DFT results

compound; space group; system; lab value; method; remark; volume [Å³ per atom]
tetrataenite (NiFe); -; -; volume 11.49 Å³/atom (diffraction); revPBE; -; 11.7
InAlO3; R32, No. 155; -1.5% strain applied along the [1-100] axis; -; SevenNet-0 (machine-learned potential); -; 10.9
Mn3PtNi8; P4/mmm, No. 123; +3.6% (001) biaxial strain; -; PET-OMat-S (machine-learned potential); -; 12.0
cubic Ag2O; Pn-3m, No. 224; +1.6% (001) biaxial strain; unstrained Ag2O (Pn-3m): volume 17.50 Å³/atom (diffraction); MACE-MPA-0+D3(BJ) (machine-learned potential); -; 18.1
Ga4Se3S; R3m, No. 160; +1.6% (0001) biaxial strain; -; PBE+D3(BJ); -; 24.1
wurtzite GaAs; P63mc; -; GaAs (F-43m): volume 22.59 Å³/atom (diffraction); GFN1-xTB (tight binding); -; 24.1
Ti; Fm-3m, No. 225; -; Ti (P63/mmc): volume 17.66 Å³/atom (diffraction); GFN1-xTB (tight binding); -; 18.3
anti-NiAs-type NbN; -; -; volume 10.55 Å³/atom (diffraction); PBE; -; 10.9
CoPt2Ni; Cmmm, No. 65; +1.5% (100) biaxial strain; -; EAM (force field); not the ground state; 12.9
Re2S3Se; P3m1, No. 156; -; -; PBE+D3(BJ); -; 17.3
CdHgSe2; Pmn21; -; -; Stillinger-Weber (force field); -; 27.9
FeGa3; P42/mnm, No. 136; -; volume 16.07 Å³/atom (diffraction); PBE; -; 16.3
GeSiO4; P63, No. 173; -1% (0001) biaxial strain; -; rigid-ion Morse (force field); -; 18.6
rock salt ThN; Fm-3m, No. 225; -; volume 17.07 Å³/atom (diffraction); PBEsol; -; 16.8
Li4MgPbO4; C2/m, No. 12; -; -; PBEsol; -; 11.5
Zn7SeSTe5; Cm, No. 8; -; -; PET-MAD-S 1.6 (machine-learned potential); -; 26.2
CrMnSe2; P-3m1, No. 164; at a pressure of 5 GPa; -; LDA; not the ground state; 15.9
La2FeAlO6; I4/m, No. 87; -; -; PBE; doubtful: the run may have ended in a false, metastable or unconverged electronic or spin state; 11.4
Li2MgTl; Fm-3m; -; volume 19.68 Å³/atom (diffraction); PET-MAD-S 1.6 (machine-learned potential); -; 18.7
spinel MgIn2Se4; -; -; -; LDA; -; 25.5
GaAl2As3; Cc, No. 9; -; -; PET-OMAD-S (machine-learned potential); -; 22.9
Ni2GeSi; P21/m, No. 11; -; -; PBEsol; -; 12.5
LaBi2FeO6; R3, No. 146; -; -; r2SCAN; -; 15.0
Na6CTe; P-6m2, No. 187; -; -; PBEsol; -; 25.0